Simulation summary

According to r2SCAN+rVV10, HfWSe2Te2 in P3m1, No. 156 has a density of electronic states g(E) within roughly 0.2 eV on either side of the Fermi level of 0.259 states/eV per atom.
At the DFT-PBE level, ZrAs in Fm-3m (+1% biaxial strain in the (001) plane) shows a crystal density of 6.658 g/cm³, an average nearest-neighbor distance ⟨dNN⟩ of 2.723 Å, a minimum first-shell distance around Zr of 2.723 Å, a distance from Zr to its farthest first-shell neighbor of 2.758 Å and a lattice strain Δd/d0 of the (001) planes of -0.286 %.
Experimentally, unstrained BeO (P63mc) has an electronic permittivity of 2.9 (square of refractive index). At the DFT-PBEsol level, wurtzite beryllium monoxide in P63mc, No. 186 (+3% axial strain along [11-20] at fixed cross-section) shows a softest optical mode frequency at q = 0 (negative if unstable) of 321.6 cm-1 and a mean electronic dielectric constant ε∞ of 3.133.
According to PBE+D3(BJ), Cd2AsCl in P3m1, No. 156 (remark: doubtful) has a Hill-averaged shear modulus GH of 4.70 GPa, a polycrystalline Young's modulus (Hill) of 13.42 GPa, a C11 of 54.53 GPa, a C12 of 49.81 GPa, a C13 of 17.55 GPa and a C33 of 31.03 GPa.
According to PET-OMat-S (machine-learned potential), Ti4InAlC2 in P-6m2 (remark: without LO-TO splitting) has a maximum zone-center phonon frequency (no LO-TO splitting) of 639 cm-1.
At the PET-OMAD-S+D3(BJ) (machine-learned potential) level, W3MoS3Se5 in Cm (+1.6% biaxial strain in the (100) plane) shows a mean atomic volume of 18.4 Å^3/atom.
At the DFT-PBE level, GaAlSb2 in R3m shows a mean atomic volume of 30.0 Å^3/atom.
According to revPBE, SiSe2 (silicon(IV) selenide) in I-42d, No. 122 (lattice fixed to that of SiS2) (remark: doubtful) has an electron effective mass m* of 0.84 m_e.
At the PBE+D3(BJ) level, SrBiCuS3 in Cmcm (remark: doubtful) shows an electron effective mass m* of 0.33 m_e.
In experiments on unstrained AgCl (Fm-3m), the electronic permittivity is 3.92 (298 K) and the refractive index is 2. According to DFT-PBEsol, rock-salt silver monochloride in Fm-3m, No. 225 ((110) biaxial strain, ε = -1.5%) has a softest optical mode frequency at q = 0 (negative if unstable) of 103.8 cm-1, a mean electronic dielectric constant ε∞ of 5.495 and a n∞ (orientational average) of 2.344.
According to DFT-PBE, TaAl in P4/mmm, No. 123 has a softest optical mode frequency at q = 0 (negative if unstable) of 210.2 cm-1.
At the rSCAN level, a 2D sheet of HfPtSe2Te2 (in-plane εxx = εyy = +1.5%) (remark: doubtful) shows an IP of 5.34 eV.
Measurements on CdZnSe2 (alloy, F-43m) find a band gap of 2.1 eV (experimental value quoted from Adachi's 2009 compilation). At the PBE+U level, CdZnSe2 in P-4m2, No. 115 shows a calculated direct band gap of 0.846 eV.
According to optB88-vdW, Mn2PBr in P3m1, No. 156 has an E_form of -0.26 eV/atom.
Measurements on unstrained CrMnO4 (Cmcm) find a volume of 12.84 Å³/atom (298 K, diffraction). According to DFT-PBEsol, CrMnO4 in Cmmm, No. 65 (-1.5% uniaxial strain parallel to [100]) has a mean atomic volume of 9.1 Å^3/atom.
In experiments on LaAg (Pm-3m), the bulk modulus is 48.9 GPa (270 K, from measured elastic constants). At the PET-MAD-S 1.6 (machine-learned potential) level, CsCl-type LaAg in Pm-3m, No. 221 shows a bulk elastic modulus of 51 GPa.
At the PET-MAD-S 1.6+D3(BJ) (machine-learned potential) level, Cu2Ti3TeP6O24 in R3, No. 146 ((0001) biaxial strain, ε = -3%) shows a strain energy Es of 9.061 meV atom⁻¹ and a mean in-plane stress σ∥ (positive = tensile) of -3.473 GPa.
At the DFT-PBE level, YCo2Pb2 in I4/mmm, No. 139 shows a calculated Eg of 0.00 eV.
According to DFT-PBE, chalcopyrite lithium selenoindate in I-42d, No. 122 has a Hill-averaged shear modulus GH of 13.84 GPa, a polycrystalline Young's modulus (Hill) of 36.09 GPa, a C11 of 39.98 GPa, a C12 of 22.93 GPa and a C13 of 26.54 GPa.
According to DFT-PBE, a 2D sheet of GeBi2S2Te2 has a CBM depth below vacuum of 4.78 eV.
According to DFT-r2SCAN, BaSrZrTiO6 in P4/nmm, No. 129 (remark: doubtful) has a mh* (harmonic average over directions) of 1.256 m_e.
At the SevenNet-0 (machine-learned potential) level, In6P5As in P3m1, No. 156 shows a softest optical mode frequency at q = 0 (negative if unstable) of 32.76 cm-1.
As measured, SiC (β, cubic, F-43m) has a formation enthalpy of -65.3 kJ/mol (298 K). At the DFT (LDA) level, SiC (carborundum) in P-6m2, No. 187 shows an E_form of 1.02 eV/atom.
According to DFT-PBE, Zn2SSe in P-4m2, No. 115 has a total (electronic + ionic) dielectric constant of 10.1.
At the PBEsol+U level, ZnSnCSe in I212121, No. 24 (+0.75% uniaxial strain parallel to [010]) shows a calculated Eg of 0.00 eV.
According to PW91, LuNi4Sn in F-43m, No. 216 ((001) biaxial strain, ε = +0.5%) has a density of electronic states g(E) within roughly 0.2 eV on either side of the Fermi level of 0.888 states/eV per atom.
At the rSCAN level, La2FeAlO6 in R-3, No. 148 (remark: doubtful: it includes the strain energy of another functional's geometry) shows an E_form of -3.24 eV/atom.
When unstrained ZnTe (cubic, F-43m) is measured, the band gap is 2.26 eV (300 K). According to HSE06@PBE, zinc-blende ZnTe ((110) biaxial strain, ε∥ = +1.5%, ε⊥ = 0) has a calculated Eg of 2.00 eV.
Experiment gives Cs2NaInCl6 (Fm-3m) an optical gap of 4.9 eV (powder, UV-vis absorption). At the DFT-PBEsol level, double perovskite cesium sodium indium chloride shows a calculated Eg of 3.09 eV.
In the lab, ZnS (phase not stated) shows a static permittivity of 8.3 (300 K). According to DFT-PBE, 2H-zinc monosulfide has a total (electronic + ionic) dielectric constant of 9.2.
Experiment gives unstrained CsBr (CsCl structure, Pm-3m) a longitudinal speed of sound of 2.464 km/s (polycrystal, derived from elastic constants and density, VRH average), a transverse speed of sound of 1.393 km/s (polycrystal, derived from elastic constants and density, VRH average) and a Debye temperature of 149.5 K (0 K, from elastic constants, low-temperature limit). At the SevenNet-0 (machine-learned potential) level, CsBr (caesium bromide) in Pm-3m, No. 221 (lattice fixed to that of CsCl) shows a longitudinal sound speed in the polycrystalline material of 2.805 km s⁻¹, a polycrystalline transverse sound velocity of 1.462 km s⁻¹ and a θD from elastic constants of 145.8 K.
At the PET-OMat-S (machine-learned potential) level, zinc-blende ZnSe in F-43m, No. 216 ((111) biaxial strain, ε∥ = +3%, ε⊥ = 0) shows a strain energy Es of 16.98 meV atom⁻¹ and a mean in-plane stress σ∥ (positive = tensile) of 3.545 GPa.